Task: estimate the r²SCAN result for Fe4Ge3Ni5 (No. 123).
Answer: largest local moment 2.79 Bohr magnetons, magnetization 0.93 T, modulus of the electron spin polarization P(EF) 21 % and E(lowest non-FM order) − E(FM) 8 meV per magnetic atom

Q: What does r²SCAN give for CaMnSi (No. 62)?
A: The largest local moment is 3.88 Bohr magnetons, the magnetization is 0.00 T and the E(lowest non-FM order) − E(FM) is -251 meV per magnetic atom.
In the lab, CaMnSi (P4/nmm) shows an ordered moment of 3.27 μB (powder, for Mn, neutron diffraction).

Task: estimate the PBE result for Ni9As (P4/m).
Answer: largest local moment 0.56 Bohr magnetons, magnetization 0.37 T, modulus of the electron spin polarization P(EF) 64 % and E(lowest non-FM order) − E(FM) 12 meV per magnetic atom

Task: estimate the r2SCAN+U result for Co3V2O7(OH)2 (P-3m1) (remark: the magnetic order is undecided).
Answer: largest local moment 2.58 Bohr magnetons, magnetization 0.48 T and E(lowest non-FM order) − E(FM) 0.0 meV per magnetic atom

Q: What does r²SCAN give for Ge2MgMn2Sr (No. 129)?
A: The largest local moment is 4.04 Bohr magnetons, the magnetization is 0.00 T and the E(lowest non-FM order) − E(FM) is -270 meV per magnetic atom.

Q: What does r2SCAN+U give for BaCo2O4 (No. 19)?
A: The largest local moment is 2.72 Bohr magnetons, the magnetization is 0.00 T and the E(lowest non-FM order) − E(FM) is -267 meV per magnetic atom.

Q: What does r2SCAN+U give for Ba2TiReO6 (P21/m)?
A: The largest local moment is 1.25 Bohr magnetons, the magnetization is 0.08 T and the modulus of the electron spin polarization P(EF) is 11 %.

Q: What does r²SCAN give for YbOs2Si2 (I4/mmm)?
A: The largest local moment is 0.26 Bohr magnetons, the magnetization is 0.00 T, the modulus of the electron spin polarization P(EF) is 0.0 % and the E(lowest non-FM order) − E(FM) is 0.0 meV per magnetic atom.